| compound | symmetry | case | method | remark | highest Γ-point phonon frequency [cm-1] | experiment |
|---|---|---|---|---|---|---|
| Co4GaLu | F-43m | - | SevenNet-0 (machine-learned potential) | without LO-TO splitting | 321 | - |
| F6LiNaSn2 | R3 | - | r2SCAN meta-GGA | doubtful; without LO-TO splitting | 463 | - |
| As4Ge2MgZn | I-4 | - | MACE-MPA-0 (machine-learned potential) | without LO-TO splitting | 298 | - |
| epsilon-InSe | - | under 2 GPa pressure | rev-vdW-DF2 | without LO-TO splitting | 228 | InSe (P-6m2) at ambient pressure: highest zone-centre phonon = 226 cm⁻¹ (Raman scattering) |